Calculated properties

A (10-10) film of CaAuSb (about 8 Å thick, with Hg for the outermost Au) was studied in WC, where its work function equals 4.54 eV.
Within r²SCAN+D3(BJ)-ATM+SOC, a two-dimensional crystal of TiTe2 (P63mc) (3 layers) is found to have a work function of 4.95 eV. When TiTe2 (1T-CdI2 type, P-3m1) is measured, the work function is 5.5 eV ((001) face, very-low-energy electron diffraction).
Sn2In2Ag3(1 1 0) (C2/m) (9.0 Å film) was studied in r2SCAN, where its work function equals 4.31 eV.
AlPt2Ba2(10-11) (R-3m) (15.0 Å film) was studied in MS0 (remark: doubtful: the cells may differ in a second way, such as a distortion that only some of them made, so their differences needn't come from the stated change), where its work function equals 2.85 eV.
Within HISS, Cu2Au(0 0 1) (I41/amd) (11.5 Å film) (remark: doubtful: the k-mesh, or the interpolation on it, may be too coarse) is found to have a work function of 4.79 eV.
Within r2SCAN, the (101) surface of CaY4Pt5 (P4/mmm) (10.2 Å film) is found to have a work function of 3.65 eV.
A (100) slab of MnMgGe (about 8 Å thick, with Zn for the outermost Mg) was studied in LDA, where its work function equals 4.30 eV.
Within r2SCAN, the (110) surface of Mg3Y4Ru2 (P2/m) (13.6 Å film) is found to have a work function of 3.16 eV.
Pt3Rh(11-20) (R-3m) (6.9 Å film) was studied in PBEsol, where its work function equals 5.10 eV.
Al3Ti2(1 1 0) (P4/m) (17.7 Å film) was studied in r2SCAN, where its work function equals 3.75 eV.
The (110) surface of TiNbWAl (P4mm) (6.9 Å film) was studied in rev-vdW-DF2, where its work function equals 4.87 eV.
Within vdW-DF3-opt1, WTa5(1 1 0) (P4/mmm) (9.2 Å film) is found to have a work function of 4.90 eV.
Al4CuNiRu2(1 0 0) (I4mm) (10.0 Å film) was studied in PBEsol, where its work function equals 4.93 eV.
A two-dimensional crystal of SnNiTiS3 was studied in optB86b-vdW, where its work function equals 4.10 eV.
Ga2In2BAs5(1 0 0) (I-4m2) (5.9 Å film) was studied in r²SCAN+D3(BJ) (remark: doubtful), where its work function equals 4.83 eV.
Pd2Sc2Ca(1 0 0) (P4/mbm) (3.9 Å film) was studied in optPBE-vdW, where its work function equals 3.50 eV.
Within PBEsol, the (110) surface of Ti4Ru5Ga (P4/mmm) (6.5 Å film) is found to have a work function of 4.69 eV.
Zn3Cu2(1 0 0) (Fdd2) (8.7 Å film) was studied in vdW-DF-cx, where its work function equals 4.69 eV.
The (001) surface of YCo4Sn2Ge4 (I-42m) (8.3 Å film) was studied in PBEsol, where its work function equals 4.84 eV.
Within EV93, Al3AgNiPt(11-20) (P3m1) (4.3 Å film) is found to have a work function of 4.11 eV.
ZnRh5(1 0 1) (P4/mmm) (10.5 Å film) was studied in r2SCAN, where its work function equals 4.61 eV.
ordered Mg0.8Zn0.2In(1 1 0) (P4/mmm) (4.5 Å film) was studied in r2SCAN (remark: doubtful), where its work function equals 3.95 eV.
Within LDA, GaCoFeSi(1 1 0) (F-43m) (7.9 Å film) is found to have a work function of 5.15 eV.
AlCu2Pt(1 1 0) (F-43m) (4.2 Å film) was studied in r²SCAN+SOC, where its work function equals 4.77 eV.